Task: estimate the r2SCAN+rVV10 result for Mn2La (Fd-3m, No. 227) (remark: not the ground state).
Answer: average volume per atom 21 Å^3/atom

Task: estimate the GW (G₀W₀@r2SCAN) result for Sc2S2Te (Immm, No. 71).
Answer: computed minimum direct energy gap 2.671 eV

Task: estimate the PBEsol result for Cd5MgS3Te3 (P3m1, No. 156).
Answer: formation enthalpy -0.5 eV/atom

Q: What does PET-OMat-S (machine-learned potential) give for MgZnHg4S2Se4 (Cm)?
A: The formation enthalpy is -0.5 eV/atom.

Task: estimate the r2SCAN result for V3Al (Pm-3n) (+1.5% biaxial strain in the (001) plane).
Answer: crystallographic density Dx 5.423 g/cm3, mean nearest-neighbour (NN) spacing 2.400 angstrom, shortest V nearest-neighbour distance 2.304 angstrom, maximum distance from V to its first-shell neighbors 2.982 angstrom and perpendicular strain ε⊥ along the (001) normal -2.506 %

Task: estimate the PBEsol result for V6C3P (R3).
Answer: average volume per atom 11 Å^3/atom

Measurements on InNi3 (P63/mmc) find a band gap of 0 eV (a metal, no gap).
Q: What does r2SCAN+rVV10 give for D019 InNi3?
A: The computed E_gap is 0.0 eV.

Q: What does r2SCAN give for PdCoAs (Pnma, No. 62)?
A: The spectral reflectance at 589 nm is 52.53 %, the index of refraction at 589 nm is 3.392, the optical constant k at λ = 589 nm is 3.049, the index of refraction at 193 nm is 1.898 and the optical constant k at λ = 193 nm is 2.032.

Task: estimate the rev-vdW-DF2+SOC result for SnTe2 (P-6m2, No. 187) (remark: doubtful).
Answer: near-Fermi-level density of states (DOS, window half-width ≈ 0.4 eV) 0.566 states/eV per atom

Task: estimate the PBEsol result for MgCdZn3Se5 (Imm2).
Answer: CBM effective mass 0.10 m_e

Task: estimate the PBEsol result for Cu2Pd3Mg (P-3m1, No. 164) (under biaxial strain of +4.5% in the (10-10) plane) (remark: doubtful: two programs disagree under PBEsol).
Answer: index of refraction at 193 nm 1.112

Task: estimate the LDA result for AlB2N3 (Cm, No. 8) (pressurized to 3 GPa).
Answer: CBM effective mass 0.87 m_e